DFT results

C6H11F6N2P (space group P2_1/c), under 2 GPa / PET-OMat-S+D3(BJ) (machine-learned potential) / volume per atom 8.5 Å^3/atom; vs measured: C6H11F6N2P (P21/c) at ambient pressure: volume 9.88 Å³/atom (173 K, diffraction)
PdSn4 (space group Ccce) / MS-PBEl / volume per atom 23.9 Å^3/atom; vs measured: volume 23.55 Å³/atom (diffraction)
SbAl7As8 (space group Pmm2) / PET-OMAD-S (machine-learned potential) / volume per atom 23.9 Å^3/atom
FeAl5Cd (space group Ama2) / optPBE-vdW / volume per atom 16.2 Å^3/atom
Pb4Po3Te (space group Pm-3m) / DFT-PBEsol / volume per atom 35.0 Å^3/atom
C7H5NS5 (space group P-1) / r²SCAN+D4 / volume per atom 13.8 Å^3/atom
B1 ZnS, (001) biaxial strain, ε = -0.8% / DFT (LDA) / volume per atom 15.1 Å^3/atom; vs measured: unstrained ZnS (P63mc): volume 19.81 Å³/atom (diffraction)
SrMoO4 (space group I4_1/amd) / DFT-PBEsol / volume per atom 16.6 Å^3/atom; vs measured: SrMoO4 (I41/a): volume 14.55 Å³/atom (diffraction)